DFT results

Task: estimate the PBEsol result for fcc Co.
Answer: average DOS within approximately ±0.2 eV of the Fermi level 1.139 states/eV per atom, average band velocity magnitude at EF 3.754 10⁵ m/s, spin polarisation in the vicinity of the Fermi level -74.18 % and maximum site-projected spin moment 1.630 Bohr magnetons
Measurements on Co (cubic close-packed (fcc), nanocrystalline, Fm-3m) find an ordered moment of 1.8 μB (film, 21.6 nm, for Co, 300 K, SQUID magnetometry).

Task: estimate the optB86b-vdW result for SiN2 (space group Pa-3) (+2.4% biaxial strain in the (001) plane, other dimensions held) (remark: doubtful).
Answer: mh* (harmonic average over directions) 0.728 m_0

Task: estimate the r²SCAN result for Y2In4O9 (space group Cm, #8) (+2% biaxial strain in the (001) plane, other dimensions held).
Answer: mean nearest-neighbor separation 2.182 Å, shortest Y–neighbor distance in the first coordination shell 2.197 Å and maximum distance from Y to its first-shell neighbors 2.525 Å

Q: What does rev-vdW-DF2 give for MoF6 (space group P-31m, #162) (at 1 GPa)?
A: The calculated lowest direct bandgap is 4.027 eV.